Computed values

| compound | space group | case | functional | result | experiment |
|---|---|---|---|---|---|
| CdSe2Zn | P3m1, No. 156 | - | DFT (LDA) | lattice parameter a 4.072 angstrom; cell parameter along the c axis 6.755 angstrom; theoretical density 5.748 g/cc; average nearest-neighbour interatomic distance 2.461 angstrom; average nearest-neighbor distance around Cd (CN = 4) 2.571 angstrom | - |
| PbSe | - | 2D sheet | DFT-PBE | lattice parameter a 4.399 angstrom; b-axis length 4.405 angstrom; average nearest-neighbour interatomic distance 2.823 angstrom; thickness between the outermost atoms 2.882 angstrom; average nearest-neighbor distance around Pb (CN = 3) 3.015 angstrom | - |
| S2Se2SnTi | C2/m, No. 12 | - | PBE+D3(BJ) | lattice parameter a 13.07 angstrom; b-axis length 3.581 angstrom; cell parameter along the c axis 6.442 angstrom; theoretical density 4.870 g/cc; average nearest-neighbour interatomic distance 2.529 angstrom; conventional unit cell angle β 118.5 deg | - |
| AsO5V | P-1, No. 2 | - | PBE+D3(BJ) | lattice parameter a 5.892 angstrom; b-axis length 6.341 angstrom; cell parameter along the c axis 6.561 angstrom; theoretical density 3.273 g/cc; average nearest-neighbour interatomic distance 1.678 angstrom; mean interlayer distance 5.693 angstrom | - |
| MnFe2Pd4Ni5 | Pmm2 | - | DFT-PBEsol | lattice parameter a 3.633 angstrom; b-axis length 3.671 angstrom; cell parameter along the c axis 11.05 angstrom | - |
| GePd6Si2 | P31m, No. 157 | Li_{Pd} defect (11-fold site), site fraction 1/18 | DFT-PBEsol | lattice parameter a 6.564 angstrom; cell parameter along the c axis 3.413 angstrom; average nearest-neighbor distance at the 11-coordinate dopant site 2.780 angstrom; relative variation of the volume per atom -0.104 % | - |
| As2CsFe2 | I4/mmm, No. 139 | - | DFT-PBEsol | lattice parameter a 3.709 angstrom; cell parameter along the c axis 15.17 angstrom | a = 3.894 Å (single crystal, single-crystal diffraction) |
| CoF2 | P42/mnm, No. 136 | - | DFT-PBEsol | lattice parameter a 4.621 angstrom; cell parameter along the c axis 3.197 angstrom | a = 4.7, c = 3.18 Å (rutile) |
| Cr3Si-type GeV3 | - | Al_{Ge} defect, site fraction 1/8 | DFT-PBEsol | lattice parameter a 4.712 angstrom; average nearest-neighbor distance at the 12-coordinate dopant site 2.651 angstrom; relative variation of the volume per atom 0.383 % | - |
| HfTi3 | P4/mmm, No. 123 | Mo_{Hf} defect, site fraction 1/8 | DFT-PBE | lattice parameter a 2.968 angstrom; cell parameter along the c axis 8.373 angstrom; average nearest-neighbor distance at the 12-coordinate dopant site 2.982 angstrom; relative variation of the volume per atom -1.349 % | - |
| ClPZr | P3m1, No. 156 | with +2.4% equibiaxial strain applied parallel to (0001) | PBE+D3(BJ) | lattice parameter a 3.744 angstrom; cell parameter along the c axis 5.867 angstrom | - |
| wolframite-type O4ScTa | P2/c, No. 13 | - | DFT-PBE | lattice parameter a 4.840 angstrom; b-axis length 5.757 angstrom; cell parameter along the c axis 5.156 angstrom; theoretical density 6.704 g/cc; average nearest-neighbour interatomic distance 1.969 angstrom; conventional unit cell angle β 91.38 deg | - |
| S2Sb2Te | C2/m, No. 12 | - | PBE+D3(BJ) | lattice parameter a 6.952 angstrom; b-axis length 4.018 angstrom; cell parameter along the c axis 9.650 angstrom; theoretical density 5.522 g/cc; average nearest-neighbour interatomic distance 2.774 angstrom; average nearest-neighbor distance around S (CN = 3) 2.687 angstrom | - |
| IrO2 | Pa-3 | P substituting for O, 6.25% P | DFT (r2SCAN) | lattice parameter a 4.966 angstrom; average nearest-neighbor distance at the 3-coordinate dopant site 2.047 angstrom; relative variation of the volume per atom 3.749 % | - |
| Hf2SSeTe2 | P3m1, No. 156 | Zr_{Hf} defect (site 2 of 4), site fraction 1/12 | PBE+D3(BJ) | lattice parameter a 3.760 angstrom; cell parameter along the c axis 25.21 angstrom; average nearest-neighbor distance at the 6-coordinate dopant site 2.870 angstrom; relative variation of the volume per atom 0.021 % | - |
| Ge2N2O | Cmc21, No. 36 | - | DFT-PBEsol | lattice parameter a 9.345 angstrom; b-axis length 5.785 angstrom; cell parameter along the c axis 5.129 angstrom; theoretical density 4.534 g/cc; average nearest-neighbour interatomic distance 1.791 angstrom; closest atom–atom distance 1.768 angstrom | a = 9.312, b = 5.755, c = 5.105 Å (time-of-flight neutron diffraction, on the paper's own axes) |
| Bi2O2Se | I4/mmm, No. 139 | - | DFT-PBE | lattice parameter a 3.922 angstrom; cell parameter along the c axis 12.39 angstrom; theoretical density 9.219 g/cc; average nearest-neighbour interatomic distance 2.535 angstrom; closest atom–atom distance 2.339 angstrom | a = 3.89 Å (body-centred tetragonal layered, X-ray diffraction) |
| C2SiW | R3m, No. 160 | P_{C} defect (3-fold site), doped with 7.14% phosphorus | DFT-PBE | lattice parameter a 3.142 angstrom; cell parameter along the c axis 17.06 angstrom; average nearest-neighbor distance at the 3-coordinate dopant site 2.225 angstrom; relative variation of the volume per atom 3.257 % | - |
| β-GaSe | P63/mmc | - | r²SCAN+D3(BJ) | lattice parameter a 3.753 angstrom; cell parameter along the c axis 16.06 angstrom; theoretical density 5.040 g/cc; average nearest-neighbour interatomic distance 2.443 angstrom; mean interlayer distance 8.030 angstrom | a = 3.742 Å (β (GaS type), β assignment uncertain), density = 5.03 g/cm³ (hexagonal) |
| Pb4S4SnTe | Cm, No. 8 | - | DFT-PBEsol | lattice parameter a 7.323 angstrom; b-axis length 4.228 angstrom; cell parameter along the c axis 17.41 angstrom | - |
| zinc-blende CSn | - | N_{C} defect, doped with 25% nitrogen | DFT (r2SCAN) | lattice parameter a 5.071 angstrom; average nearest-neighbor distance at the 4-coordinate dopant site 2.205 angstrom; relative variation of the volume per atom 1.147 % | - |
| CdTe2Zn | P3m1, No. 156 | Cu_{Cd} defect (site 3 of 3), site fraction 1/9 | DFT-PBEsol | lattice parameter a 4.400 angstrom; cell parameter along the c axis 21.75 angstrom; average nearest-neighbor distance at the 4-coordinate dopant site 2.543 angstrom; relative variation of the volume per atom -2.147 % | - |
| NbTa3 | Fm-3m, No. 225 | Li_{Ta} defect (next to 4 Nb and 4 Ta), site fraction 1/24 | DFT (r2SCAN) | lattice parameter a 6.599 angstrom; average nearest-neighbor distance at the 8-coordinate dopant site 2.807 angstrom; relative variation of the volume per atom -0.695 % | - |
| CNNbTa | P3m1, No. 156 | O_{N} defect, doped with 25% oxygen | DFT (r2SCAN) | lattice parameter a 2.994 angstrom; cell parameter along the c axis 5.760 angstrom; average nearest-neighbor distance at the 6-coordinate dopant site 2.287 angstrom; relative variation of the volume per atom 0.141 % | - |